Simulation summary

Formula & Space group & System & Theory & Remark & Result & expt. \\
\hline
ZrHf$_3$Si$_4$ & Pmm2 & - & PET-OMat-S (machine-learned potential) & doubtful: it relaxed to a cell whose proportions differ from the given one's by over 8% & volume 17.9 Å³ per atom & - \\
Na$_2$Ba$_6$TaBiO$_{12}$ & R-3 & - & MACE-MPA-0+D3(BJ) (machine-learned potential) & - & lowest optical phonon at the zone centre (negative if imaginary) 74.08 cm⁻¹ & - \\
Sn$_4$S$_5$Se$_3$ & P3m1 & -3% isotropic strain within the (0001) plane & PBE+D3(BJ) & doubtful: the gap is so narrow that the bands may be crossed or inverted & computed smallest direct gap 0.613 eV & unstrained SnS1.25Se0.75 (alloy, P-3m1): optical gap 1.71 eV (300 K, piezoreflectance) \\
antimony telluride & R-3m & -1% isotropic strain within the (0001) plane & PBE+D3(BJ) & - & lattice constant a 4.231 Å; lattice constant c 30.14 Å; density 6.676 g/cm³; mean distance to the nearest neighbour 3.026 Å; shortest distance from Sb to its first shell of neighbours 2.997 Å; longest distance from Sb to its first shell of neighbours 3.142 Å & unstrained Sb2Te3 (R-3m): a = 4.26, c = 30.44 Å; unstrained Sb2Te3 (tetradymite, R-3m): density 6.44 g/cm³ \\
cubic titanium carbide & - & under 5 GPa pressure & DFT-r2SCAN & - & lattice constant a 4.306 Å; density 4.980 g/cm³; mean distance to the nearest neighbour 2.153 Å; shortest distance from Ti to its first shell of neighbours 2.153 Å; longest distance from Ti to its first shell of neighbours 2.153 Å; change in volume -1.832 % & TiC (NaCl type, Fm-3m) at ambient pressure: density 4.938 g/cm³ (theoretical (from lattice)); TiC (fcc, Fm-3m) at ambient pressure: a = 4.329 Å \\
AlB$_3$N$_4$ & Pm & under +5.4% shear between [100] and [010] & GFN1-xTB (tight binding) & - & energy relative to the unstrained cell 12.81 meV/atom; shear stress 9.390 GPa & - \\
AlInN$_2$ & R-3m & - & DFT-PBE & - & formation energy -0.31 eV per atom & - \\
Ge$_5$Si$_9$ & R3m & - & AM05 & - & hole mass (harmonic mean over directions) 0.165 m_e & - \\